DFT results

Crystal & Space group & Theory & Remark & Cell volume per atom [A^3/atom] & lab value \\
\hline
La$_5$YAg$_4$ intermetallic & No. 123 & GGA-PBEsol & - & 27.8 & - \\
Cd3PbS4 & Pm-3m & SCAN+rVV10 & - & 21.5 & - \\
Mg$_4$Nb$_4$Fe$_3$RuNi$_4$ & No. 215 & PET-OMat-S (machine-learned potential) & - & 14.3 & - \\
HfZrVS$_6$ (hafnium zirconium vanadium sulfide) & No. 149 & r2SCAN+D3(BJ) & - & 20.7 & - \\
TiC (titanium carbide) & No. 194 & PET-OMat-S (machine-learned potential) & - & 10.8 & TiC (Fm-3m): volume = 10.13 Å³/atom (diffraction) \\
Ni$_5$Pd$_3$Au$_6$Al$_2$ intermetallic & No. 5 & GGA-PBEsol & - & 14.0 & - \\
C54 TiGe$_2$ & No. 70 & SevenNet-0 (machine-learned potential) & - & 16.2 & volume = 15.97 Å³/atom (diffraction) \\
La$_4$RuAu$_3$ intermetallic & No. 25 & GGA-PBEsol & - & 25.6 & - \\
ZrBrCl & No. 11 & HSE06+D3 & - & 24.3 & - \\
CuZnAs (copper zinc arsenide) & No. 216 & PET-OMAD-S (machine-learned potential) & - & 15.8 & - \\
Pt4NiAu & P4/mmm & GGA-PBEsol & - & 14.6 & - \\
Mo$_2$WPt$_6$Cu$_3$ intermetallic & No. 65 & EAM (force field) & - & 14.5 & - \\
Pd2AuTe6 & P-31m & PET-OMAD-S (machine-learned potential) & - & 24.3 & - \\
TiAuTl intermetallic & No. 216 & r2SCAN+D3(BJ)-ATM & - & 21.2 & - \\
Mg2Y3In & P4/mmm & PET-OMAD-S (machine-learned potential) & - & 26.1 & - \\
TaVCuPtPd$_{12}$ & No. 71 & r²SCAN & - & 14.7 & - \\
In$_2$PBi & No. 122 & GGA-PBEsol & - & 30.9 & - \\
HfZr3N & Pm-3m & vdW-DF3-opt1 & - & 18.4 & - \\
PtS$_2$ (platinum sulfide) & No. 12 & r2SCAN+D3(BJ) & - & 19.1 & PtS2 (P-3m1): volume = 18.26 Å³/atom (diffraction) \\
ordered Cd$_{0.6}$Hg$_{0.4}$Se$_{0.4}$Te$_{0.6}$ & No. 8 & PET-OMAD-S (machine-learned potential) & - & 31.9 & - \\
post-perovskite MgGeO$_3$ & No. 63 & HSE & - & 9.1 & MgGeO3 (C2/c): volume = 10.88 Å³/atom (293 K, diffraction) \\
Ca$_2$Sc$_3$Se$_6$ (calcium scandium selenide) & No. 12 & PET-MAD-S 1.6 (machine-learned potential) & - & 24.6 & - \\
MnCo2NiPt4 & Fmm2 & GGA-PBEsol & - & 13.2 & - \\
Cd2Hg2ZnSe5 & I-4m2 & r²SCAN & - & 27.8 & - \\
Sc$_2$Te$_3$ (scandium telluride) & No. 15 & GGA-PBEsol & - & 28.6 & Sc2Te3 (Fddd): volume = 29.41 Å³/atom (298 K, diffraction) \\
ordered Ta$_{0.5}$Nb$_{0.5}$Zn$_3$ & No. 123 & r2SCAN+rVV10 & - & 14.6 & - \\
ordered SrNiSn$_{0.5}$Si$_{1.25}$Ge$_{0.25}$ & No. 8 & GGA-PBEsol & - & 19.4 & - \\
Hg2MgZnSe4 & I-4 & HSE & - & 27.0 & - \\
Pd$_2$In intermetallic & No. 62 & PET-OMAD-S (machine-learned potential) & - & 16.2 & - \\
Ag$_6$ZnO$_8$ (silver zinc oxide) & No. 225 & r²SCAN & - & 15.5 & - \\
ZnCdGePbAs4 & C2 & r²SCAN & - & 26.0 & - \\
Rb2MnHgCl6 & Fm-3m & HSE & not the ground state & 28.0 & - \\